Simulation summary

At the DFT (PBEsol) level, Lu2AgTl intermetallic [#225] shows a unit cell dimension a of 7.184 Å.
According to rev-vdW-DF2, 2H-tungsten disulfide has a unit cell dimension a of 3.170 Å, a lattice parameter c of 12.40 Å, a calculated density of 7.631 g/cm3, an average nearest-neighbour interatomic distance of 2.416 Å and a mean interlayer distance of 6.201 Å. In experiments on it, a = 3.16 Å (2H) and the density is 7.5 g/cm³ (tungstenite, hexagonal, 283 K).
According to DFT (PBEsol), substitutional ruthenium on the tantalum site in ferroelectric lithium tantalate [#161] (substituted fraction x = 1/8) has a unit cell dimension a of 5.131 Å, a lattice parameter c of 13.72 Å, a mean distance between the dopant and its 6 nearest neighbours of 1.951 Å and a relative change in volume per atom of -0.897 %.
According to DFT (PBE), a 2D form of antimony telluride has a unit cell dimension a of 4.314 Å and a thickness t measured between outermost atomic centres of 7.409 Å.
According to DFT-LDA, Br substituting for Se in CuGaSeTe [I212121] (1 in 8) has a unit cell dimension a of 5.772 Å, a b-axis length of 5.765 Å, a lattice parameter c of 11.39 Å, a mean distance between the dopant and its 4 nearest neighbours of 2.599 Å and a relative change in volume per atom of 1.705 %.
At the DFT (PBEsol) level, WGe2SiO8 [#35] shows a unit cell dimension a of 6.195 Å, a b-axis length of 6.271 Å and a lattice parameter c of 5.980 Å.
According to DFT (PBEsol), In2GaAlO6 (indium gallium aluminum oxide) [#146] has a unit cell dimension a of 5.177 Å and a lattice parameter c of 14.05 Å.
According to PBE+D3(BJ), VS2 [P-3m1] has a unit cell dimension a of 3.146 Å, a lattice parameter c of 5.605 Å, a calculated density of 3.978 g/cm3, an average nearest-neighbour interatomic distance of 2.337 Å and a mean interlayer distance of 5.605 Å. Measurements on it find a = 3.23 Å.
According to PBE+D3(BJ), VSnS4 (vanadium tin sulfide) [#12] has a unit cell dimension a of 12.49 Å, a b-axis length of 3.448 Å, a lattice parameter c of 6.265 Å, a calculated density of 4.225 g/cm3, an average nearest-neighbour interatomic distance of 2.407 Å and a lattice angle β of the conventional cell of 119.8 deg.
At the DFT (PBEsol) level, Sc5InN6 (scandium indium nitride) [#12] shows a unit cell dimension a of 10.52 Å, a b-axis length of 3.186 Å, a lattice parameter c of 9.003 Å, a calculated density of 5.156 g/cm3, an average nearest-neighbour interatomic distance of 2.214 Å and a lattice angle β of the conventional cell of 115.3 deg.
According to DFT (PBEsol), Hf4Al3 intermetallic [#65] has a unit cell dimension a of 5.312 Å, a b-axis length of 9.197 Å and a lattice parameter c of 5.347 Å.
At the r2SCAN meta-GGA level, substitutional oxygen on the carbon site (site 2 of 3) in Hf2Ta3C5 (hafnium tantalum carbide) [#166] (6.67% O doping) shows a unit cell dimension a of 3.207 Å, a lattice parameter c of 39.20 Å, a mean distance between the dopant and its 6 nearest neighbours of 2.383 Å and a relative change in volume per atom of 0.276 %.
At the DFT-LDA level, HfTiN2 (hafnium titanium nitride) [#123] shows a unit cell dimension a of 3.072 Å, a lattice parameter c of 4.342 Å, a calculated density of 10.31 g/cm3, an average nearest-neighbour interatomic distance of 2.171 Å and a minimum distance between any two atoms of 2.171 Å.
At the r2SCAN meta-GGA level, TiMoGe2Si2 [C2] shows a unit cell dimension a of 4.767 Å, a b-axis length of 8.534 Å, a lattice parameter c of 4.921 Å, a calculated density of 6.537 g/cm3, an average nearest-neighbour interatomic distance of 2.542 Å and an average distance d_avg from Mo to the 14 nearest atoms of 2.873 Å.
At the DFT (PBE) level, In2GaSb3 (indium gallium antimonide) [#44] shows a unit cell dimension a of 4.592 Å, a b-axis length of 13.77 Å, a lattice parameter c of 6.497 Å, a calculated density of 5.371 g/cm3, an average nearest-neighbour interatomic distance of 2.755 Å and a minimum distance between any two atoms of 2.695 Å.
According to r2SCAN meta-GGA, substitutional chlorine on the selenium site (next to 4 Pb and 2 Sn) in PbSn4Se5 (lead tin selenide) [#139] (10% Cl doping) has a unit cell dimension a of 4.299 Å, a lattice parameter c of 30.32 Å, a mean distance between the dopant and its 6 nearest neighbours of 3.111 Å and a relative change in volume per atom of 1.203 %.